DFT results

GGA-PBEsol predicts that CuSn4 (Ccce) (-2% uniaxial strain along [010]) has an average volume per atom of 23.2 A^3/atom.

SevenNet-0 (machine-learned potential) predicts that Hf3Ni2Si3 (Cmcm) (+0.8% biaxial strain in the (010) plane) has an average volume per atom of 15.4 A^3/atom. When unstrained Hf3Ni2Si3 (Cmcm) is measured, the volume is 15.35 Å³/atom (diffraction).

SevenNet-l3i5 (machine-learned potential) gives Cr2CN (P-6m2) an average volume per atom of 8.4 A^3/atom.

GGA-PBEsol predicts that InGaAlP3 (Cm) (-0.8% biaxial strain in the (100) plane) has an average volume per atom of 21.6 A^3/atom.

GGA-PBEsol gives NbV3S8 (C2/m) an average volume per atom of 16.4 A^3/atom.

r2SCAN+rVV10 gives CdI2-type magnesium iodide (+0.8% biaxial strain in the (0001) plane) an average volume per atom of 34.7 A^3/atom. Experiment gives unstrained MgI2 (P-3m1) a volume of 34.18 Å³/atom (150 K, diffraction).

r2SCAN meta-GGA gives SiGe5N8 (Pm) (-1.5% biaxial strain in the (001) plane) an average volume per atom of 11.8 A^3/atom.

PET-MAD-S 1.6+D3(BJ) (machine-learned potential) predicts that Cd2Mg2S3Se (Pmm2) has an average volume per atom of 24.4 A^3/atom.

EAM (force field) gives FePd2PtNi4 (P4mm) an average volume per atom of 12.3 A^3/atom.

PET-OMat-S (machine-learned potential) gives Al2NP (P3m1) an average volume per atom of 15.2 A^3/atom.

PET-MAD-S 1.6 (machine-learned potential) predicts that beta-tellurium trioxide has an average volume per atom of 11.6 A^3/atom. Experiment gives it a volume of 11.27 Å³/atom (diffraction).

PBE+U predicts that Mg2Gd2Al (Fdd2) has an average volume per atom of 26.4 A^3/atom.

GGA-PBEsol gives Pd3Pt3Si2 (Pmmm) an average volume per atom of 14.1 A^3/atom.

MACE-MPA-0 (machine-learned potential) gives cubic BZO (Pm-3m) (started as P4mm) an average volume per atom of 15.4 A^3/atom. Measurements on it find a volume of 14.73 Å³/atom (diffraction).

WC gives SnGe2Te3 (Immm) an average volume per atom of 28.4 A^3/atom.

CHGNet 0.3.0 (machine-learned potential) gives barium monoferrite (BaFe2S4) (I4/m) (+1% uniaxial strain along [100]) an average volume per atom of 21.0 A^3/atom.

rev-vdW-DF2 gives SnZrWSe6 (P3m1) (at 4 GPa) an average volume per atom of 21.9 A^3/atom.

rigid-ion Morse (force field) predicts that Zn2SnSiO6 (R3) has an average volume per atom of 10.1 A^3/atom.

PET-OMat-S (machine-learned potential) gives TiSi4C5 (R3m) an average volume per atom of 11.1 A^3/atom.

PW91 predicts that Si2GeSn (Pmm2) (+1% uniaxial strain along [001]) has an average volume per atom of 24.8 A^3/atom.

PET-MAD-S 1.6 (machine-learned potential) predicts that Ag6STeBr2 (C2) (remark: doubtful: it relaxed to a cell whose proportions differ from the given one's by over 8%) has an average volume per atom of 24.5 A^3/atom.

GGA-PBEsol gives YInGa2N4 (P2/m) an average volume per atom of 11.4 A^3/atom.

rVV10 predicts that HfPtTe4 (P2/m) (at 1 GPa) has an average volume per atom of 29.1 A^3/atom.

PET-OMAD-S (machine-learned potential) gives CsSnBrI2 perovskite (P4/mmm) an average volume per atom of 43.2 A^3/atom.